Calculated properties

[SevenNet-l3i5 (machine-learned potential)] Co2TaB2 (I4/mmm, tetragonal), ε_biax = -2.25% in the (110) plane: strain energy Es = 16.25 meV/atom, mean in-plane normal stress in the tension-positive convention = -12.12 GPa
[r²SCAN0] LiBaScSb2 (I-4m2): calculated electronic band gap = 1.49 eV
[HSE06+D3(BJ)] Bi3S3O2 (I4/mmm, tetragonal), ε_biax = +0.8% in the (001) plane: average volume per atom = 20.0 Å^3/atom; vs experiment: unstrained Bi3S3O2 (I4/mmm): volume = 20.31 Å³/atom (diffraction)
[PBEsol] BiLaNa2Se3S (Pm, monoclinic): K0 = 38 GPa